Computed values

At the r2SCAN meta-GGA level, a (100) slab of A15 Nb3Ge shows a vacuum work function of 3.75 eV. At the HSE06 hybrid DFT level, Al2S3 (space group R-3m) shows a calculated minimum direct band gap of 2.71 eV. Experimentally, Al2S3 (P61) has a band gap of 4.1 eV. At the r²SCAN+rVV10 level, RbInTe (space group Cmcm) shows a G of 10 GPa and a Young's modulus E of 27 GPa. At the r2SCAN meta-GGA level, HoPd2Si (space group Pnma) shows a G of 54 GPa and a Young's modulus E of 143 GPa. According to r2SCAN meta-GGA, Fe2Al (space group P-3m1) has an E_form of -0.23 eV atom⁻¹. According to r²SCAN+U+rVV10, Cu3MgFe2O8 (space group R-3m) has a G of 61 GPa and a Young's modulus E of 165 GPa. According to r²SCAN+rVV10, a (100) slab of Hg4TeS3 (space group Pmn2_1) has a surface energy per unit area of 0.25 J/m². At the HSE06 hybrid DFT level, HgCd3S4 (space group P-43m) shows a calculated energy band gap of 1.66 eV. At the r2SCAN meta-GGA level, a (001) slab of HfTiGe4 (space group Amm2) shows a surface energy per unit area of 1.34 J/m². According to r2SCAN meta-GGA, the (011) surface of LuNiRu (space group Imma) (remark: on (011), next to Lu and Ni) has a final-state energy for H2O dissociation onto adjacent sites (r2SCAN) of -2.82 eV. At the HSE06 hybrid DFT level, tetragonal LiInO2 shows an E_form of -1.77 eV atom⁻¹. According to r2SCAN meta-GGA, a (100) slab of Ca3Ga2P4 (space group C2/c) has a surface energy per unit area of 0.69 J/m². According to the study of a defect (r²SCAN, against HSE06's band edges), O in an interstitial position (O_i) in B20 RuSi has a ΔEf of the defect at midgap under optimal growth conditions for its formation of 4.63 eV and an interstitial formation energy at mid-gap (elemental reference) of 0.76 eV. At the r²SCAN (on a learned potential's structures, which DFT didn't relax again where its forces were small, with any size correction from that potential's own relaxations) level, Ruddlesden-Popper Ca3Ti2O7 shows a lowest energy barrier for long-range migration of interstitial Cu of 0.29 eV. According to r²SCAN+rVV10, Cs2YbCl4 (space group I4/mmm) has a V/N of 34.7 Å3/atom. According to HSE06 hybrid DFT, β-Li2TiO3 (space group C2/c) has a V/N of 8.8 Å3/atom. As measured, it has a volume of 8.86 Å³/atom (diffraction). According to r2SCAN meta-GGA, a (001) slab of Na2CuTaSe4 (space group Fddd) has a surface energy per unit area of 0.06 J/m². At the r2SCAN meta-GGA level, the (100) surface of NiMn2S4 (space group Fd-3m) shows a surface energy per unit area of 0.49 J/m². At the HSEsol level, In15AlTe8S16 (space group Cm) shows a magnetic moment per atom of 0.00 μB per atom. According to r²SCANh, Sr8MnHf7N16 (space group C2/m) has a V/N of 14.0 Å3/atom. At the DFT (PBEsol) level, Ti5Ge3 (space group P6_3/mcm) shows a G of 88 GPa and a Young's modulus E of 218 GPa. According to r²SCAN, quasi-harmonic to first order, tetragonal Nb5Ge3 has a r2SCAN-calculated average linear thermal expansivity at T = 300 K of 7.6 ppm/K, a mean αL (r²SCAN, 300–1000 K) of 8.1 ppm/K, a thermodynamic Gruneisen parameter γth at T = 300 K from the r2SCAN meta-GGA of 1.81 and a constant-volume thermal pressure coefficient at 300 K from the r2SCAN functional of 4.25 MPa/K. According to r2SCAN meta-GGA, DyPt8P2 (space group C2/m) has a V/N of 16.2 Å3/atom. At the r²SCAN, against HSE06's band edges level, Rb on Sr's site in tetragonal SrHfO3 (space group I4/mcm) shows an EA − EV of 0.81 eV and an energy separation between the deepest defect level and the nearest band edge of 0.81 eV. At the r2SCAN meta-GGA level, LuNiGa2 (space group Cmcm) shows a magnetic moment per atom of 0.00 μB per atom. At the r2SCAN meta-GGA level, ZrTa3C4 (space group C2/m) shows an E_form of -0.79 eV atom⁻¹. According to r2SCAN meta-GGA, ThCu4Al8 (space group I4/mmm) has an E_form of -0.30 eV atom⁻¹. At the r2SCAN meta-GGA level, columbite MgNb2O6 shows a mass density of 4.98 g/cm3, a decomposition energy (negative if stable) of -57 meV atom⁻¹ and an atomisation energy per atom of 6.51 eV atom⁻¹. Measurements on it find a density of 5.04 g/cm³ (columbite). At the r2SCAN meta-GGA level, LaZnB5O10 (space group P2_1/c) shows a calculated energy band gap of 5.59 eV. At the r²SCAN+U level, Sr16SnV7O32 (space group P-1) shows a magnetic moment per atom of 0.00 μB per atom. At the r²SCAN+U level, SrCr10O15 (space group Cmce) shows a maximum local moment m_max of 2.76 Bohr magnetons, a μ0M of 0.00 T and an energetic preference for ferromagnetism over the lowest-lying alternative ordering of -72 meV per magnetic atom. According to r2SCAN meta-GGA, Zr6RuBi2 (space group P-62m) has a calculated energy band gap of 0.00 eV.